Calculated properties

[optB86b-vdW] RuCoNiSi6 in I4mm, tetragonal, P = 6 GPa: DOS near E_F (about ±0.2 eV) = 0.348 states/eV per atom
[LDA (VWN)] MnSn2 in I4/mcm, -2.25% biaxial strain in the (100) plane, other dimensions held: DOS near E_F (about ±0.2 eV) = 0.607 states/eV per atom, spin polarisation near the Fermi level = -28.38 %, maximum atom-resolved spin moment = 1.906 μ_B; vs experimental value: unstrained MnSn2 (I4/mcm): ordered moment = 2.33 μB (for Mn, neutron diffraction)
[r2SCAN] VW in Cmmm, orthorhombic: DOS near E_F (about ±0.2 eV) = 0.884 states/eV per atom, mean Fermi velocity ⟨v_F⟩ = 5.004 10⁵ m/s
[r2SCAN] hexagonal WC, (0001) biaxial strain, ε_∥ = +1%, ε_⊥ = 0: DOS near E_F (about ±0.2 eV) = 0.137 states/eV per atom, E(ε) − E(0) = 6.106 meV per atom, half-trace of the in-plane stress tensor (compression negative) = 9.205 GPa